Calculated properties

Co2La2Mg3 (C2/m)
functional: BEEF-vdW
remark: doubtful: it includes the strain energy of another functional's geometry
formation energy: -0.07 eV per atom

Al3PtTaTi (Amm2), substitutional gold on the platinum site, on 1 of 6 sublattice sites
functional: r²SCAN+rVV10
density of states within about 0.4 eV of the Fermi level: 0.421 states/eV per atom

AuY2Si2, (100)-oriented slab, about 10 Å thick, orientation given in the ordered crystal's axes, with lanthanum in place of the outermost yttrium
functional: PBEsol
work function: 2.56 eV

PuRh3 (Pm-3m), (111) surface, 11.4 Å film
functional: SCAN+rVV10
work function: 4.04 eV

Al5Fe3 (P4/mmm), neutral vacant iron site (site 1 of 2), 32-atom simulation cell, Al-rich chemical potentials
functional: PBEsol
formation energy: 0.86 eV

rutile-type IrO2, substitutional zinc on the iridium site, on 1 of 8 sublattice sites
functional: r²SCAN+rVV10
density of states within about 0.4 eV of the Fermi level: 0.469 states/eV per atom

stannite-type SnCoCu2Se4, substitutional germanium on the tin site, on 1 of 4 sublattice sites
functional: r2SCAN
net spin moment of the cell: 0.000 μB
largest spin moment on one atom: 2.314 μB

InAuSb (P3m1), (11-20) slab, slab thickness = 12.2 Å
functional: r2SCAN
density of states within about 0.2 eV of the Fermi level: 0.442 states/eV per atom

InAs (P42/mnm)
functional: r2SCAN
volume: 30.0 Å³ per atom
lab value: InAs (F-43m): volume = 27.79 Å³/atom (diffraction)

AgMgCsSe2 (C2/m), neutral vacant selenium site, 30-atom cell, chemical potentials of the pure elements
functional: SevenNet-l3i5 (machine-learned potential)
formation energy: 2.50 eV

SiAs2, neutral vacant arsenic site (site 3 of 4) in a sheet, 48-atom simulation cell, As-rich chemical potentials
functional: SevenNet-l3i5 (machine-learned potential)
formation energy: 1.01 eV

Ir3Y (C2/m), (100) slab, slab thickness = 12.9 Å
functional: r²SCAN+rVV10
density of states within about 0.2 eV of the Fermi level: 0.879 states/eV per atom

AlCrTaC (P-6m2), (11-20) slab, slab thickness = 4.5 Å
functional: PBEsol+DMFT
largest lasting moment of a d shell in the paramagnet: 0.507 μB
largest instantaneous moment of a d shell: 1.973 μB
mass enhancement of the quasiparticles: 1.237

TiNi (P21/m)
functional: r2SCAN
density of states within about 0.2 eV of the Fermi level: 0.494 states/eV per atom
mean Fermi velocity: 2.685 10⁵ m/s

VZr2Hf2S10 (C2/m), substitutional gallium on the zirconium site, on 1 of 4 sublattice sites
functional: vdW-DF-cx
remark: doubtful: it includes the strain energy of another functional's geometry
substitution energy: 3.98 eV

Hf2Ta2NbC5 (I4/mmm), neutral Ta vacancy, 50-atom cell
functional: r²SCAN+SOC
density of states within about 0.4 eV of the Fermi level: 0.228 states/eV per atom

Pt2FeW (I4/mmm), (100) slab, slab thickness = 3.8 Å
functional: HSE06
density of states within about 0.2 eV of the Fermi level: 0.363 states/eV per atom
spin polarisation near the Fermi level: -0.86 %
largest spin moment on one atom: 3.389 μB

PdRb2Se2 (Immm), (100) slab, slab thickness = 7.6 Å
functional: PBEsol
ionization energy: 2.86 eV

Zn2Al3InSi2N8 (C2)
functional: r2SCAN
electron effective mass: 0.30 electron masses

Fe6PtPdNi2 (P4mm), (110) surface, 3.7 Å film
functional: HSEsol
density of states within about 0.2 eV of the Fermi level: 0.303 states/eV per atom
spin polarisation near the Fermi level: -28.98 %
largest spin moment on one atom: 3.549 μB

InAl2Ga2Sb5 (Imm2)
functional: MGGAC
calculated band gap: 1.45 eV

AlB2-type ScB2 (P6/mmm), (10-11) surface, 4.3 Å film
functional: r2SCAN
density of states within about 0.2 eV of the Fermi level: 0.567 states/eV per atom

W4SrO12 (Im-3m), neutral vacant tungsten site, simulation box of 34 atoms
functional: r2SCAN
density of states within about 0.4 eV of the Fermi level: 0.333 states/eV per atom

Ga10NiCoSc2 (P4/mmm), neutral scandium antisite on the gallium site (next to 2 Co, 7 Ga and 2 Sc), 28-atom cell, chemical potentials of the pure elements
functional: MS1
remark: doubtful: it includes the strain energy of another functional's geometry
formation energy: 0.19 eV

CdPd5P (P4/mmm), neutral nitrogen in an interstitial position, simulation box of 28 atoms
functional: LAK
density of states within about 0.4 eV of the Fermi level: 0.310 states/eV per atom

AuAlS2 (P42/m), neutral S vacancy, 32-atom cell
functional: r2SCAN
mean outward shift of the defect site's first shell of neighbours: -0.199 Å
largest shift of a host atom: 0.748 Å

NiPt2Fe (P4/mmm), neutral iron antisite on the platinum site, 32-atom cell, chemical potentials of the pure elements
functional: r2SCAN
formation energy: 0.30 eV

In2Ga3AsSb4 (R3m)
functional: PET-MAD-S 1.6 (machine-learned potential)
volume: 30.0 Å³ per atom

SrCaPtAl (R3m), (11-20) surface, 10.8 Å film
functional: r2SCAN
surface energy: 0.76 J/m²

BaVRuO6 (P312), (11-20) surface, 10.2 Å film
functional: PBEsol
remark: not the ground state
surface energy: 0.19 J/m²

PtPdGe (P4/nmm)
functional: PBEsol
density of states within about 0.2 eV of the Fermi level: 0.149 states/eV per atom

gamma-AlTi, substitutional zirconium on the aluminum site, on 1 of 16 sublattice sites
functional: AM05
density of states within about 0.4 eV of the Fermi level: 0.928 states/eV per atom